At the DFT (PBE) level, the (11-20) surface of PbCdSTe (space group R3m) (6.4 Å film) shows an E_vac − E_CBM of 3.19 eV. According to DFT (r2SCAN), AlIn2As3 (space group P3m1) has a lattice constant a of 4.215 Å and a lattice parameter c of 10.34 Å. According to DFT (PBEsol), ordered NiGe0.5Si0.5 (space group Pmc21) has a lattice constant a of 3.423 Å, a b lattice parameter of 5.630 Å, a lattice parameter c of 5.178 Å, a crystallographic density Dx of 7.260 g/cm3, an average nearest-neighbor distance of 2.292 Å and a shortest interatomic distance of 2.268 Å. According to PET-OMat-S (machine-learned potential), a neutral Mg vacancy in MgSb2O6 (space group P42/mnm) (36-atom cell, from the pure elements) has an energy of formation of 9.67 eV. According to DFT (PBE), the (11-20) surface of Sn2SSe (space group R-3m) (10.5 Å film) has an average nearest-neighbor distance of 2.803 Å, a film thickness t from the outermost nuclear positions of 8.317 Å and a shortest interatomic distance of 2.725 Å. According to DFT (PBEsol), RbCl (space group Pm-3m) has a V/N of 29.4 Å³/atom. In the lab, RbCl (Fm-3m) shows a volume of 35.60 Å³/atom (diffraction). According to WC, the (111) facet of L12 FeNi3 (8.0 Å thick) has a vacuum work function of 4.93 eV. According to DFT (LDA), the (010) facet of ordered Mg0.5Zn0.5O (space group Cm) (5.0 Å thick) has a surface energy γ of 1.66 J m⁻². According to DFT (PBE), the (001) facet of CdAg2 (space group Immm) (13.5 Å thick) has a vacuum work function of 4.12 eV. According to DFT (LDA), a Mn dopant on a Cu site in CuNiCo (space group P3m1) (doped with 25% manganese) has a DOS near EF (about ±0.4 eV) of 1.179 states/eV per atom, a spin polarisation of the electronic states near the Fermi level of -43.53 %, a total spin magnetic moment of the cell of 11.2 μB and a maximum local spin moment of 2.937 μB. At the DFT (PBEsol) level, a sheet of GeBiSbTe4 (space group R3m) (1 layer) (remark: doubtful: it includes the strain energy of another functional's geometry) shows a cleavage energy Ecl of 0.16 J m⁻². According to revPBE, AgNi (space group P-6m2) has a calculated band gap Eg of 0.00 eV.